First-principles data

Within r²SCAN, a bismuth substitutional on niobium (3-fold site) in tantalum niobium nitride Ta2NbN3 in P3 (1 in 6) is found to have a DOS within ~0.4 eV of E_F of 0.127 states/eV per atom.

rutile-type rhodium(IV) oxide was studied in GGA-PBEsol, where its cell length a equals 4.465 Å and its cell length c equals 3.079 Å. Measurements on it find a = 4.487, c = 3.089 Å (powder X-ray diffraction).

Within GGA-PBEsol, substitutional cesium in strontium (Sr) in Im-3m (6.25% Cs) is found to have a cell length a of 4.724 Å, an average distance from the impurity site to the 8 nearest atoms of 4.185 Å and a relative variation of the volume per atom of 3.086 %.

a (010)-oriented Ni2SiGe surface in Pmc2_1 (17.0 Å film) was studied in GGA-PBEsol, where its average nearest-neighbour interatomic distance equals 2.284 Å, its vertical distance between the film's topmost and bottommost nuclei equals 15.56 Å and its minimum distance between any two atoms equals 2.212 Å.